DFT results

Compound	Symmetry	System	Theory	Remark	Result	experiment
Ba2SnWS6	Pmn21	-	SevenNet-l3i5 (machine-learned potential)	doubtful: it relaxed to a cell whose proportions differ from the given one's by over 8%	shear modulus (Hill average) 14.39 GPa; Young's modulus (Hill average) 38.10 GPa; Poisson's ratio (Hill average) 0.324; longitudinal speed of sound in a polycrystal 3.329 km/s; transverse speed of sound in a polycrystal 1.698 km/s; elastic Debye temperature 192.2 K	-
Ag$_{2}$LiF$_{4}$	Fd$\bar{3}$m, #227	-	WC	-	density of states within about 0.4 eV of the Fermi level 1.400 states/eV per atom	-
Lu$_{2}$Ba$_{2}$O$_{5}$	P4/mmm, #123	-	SOGGA	-	volume 16.8 Å³/atom	-
BaSrZr2O6	Amm2	-	PBEsol	-	mean electron effective mass 0.52 m_e	-
VNbLi$_{2}$S$_{4}$	P$\bar{6}$m2, #187	-	HSE06	-	computed band gap 0.58 eV	-
Mg2Cd3Hg3Se2Te6	P1	-	MACE-MPA-0 (machine-learned potential)	-	volume 34.8 Å³/atom	-
Y2C electride	R-3m	+0.75% biaxial strain in the (10-10) plane	SevenNet-l3i5 (machine-learned potential)	-	volume 23.4 Å³/atom	unstrained Y2C (R-3m): volume 22.71 Å³/atom (diffraction)
C$_{8}$H$_{6}$CrSe$_{4}$	P$\bar{1}$, #2	-	DD-RSH-CAM	-	computed band gap 3.12 eV	-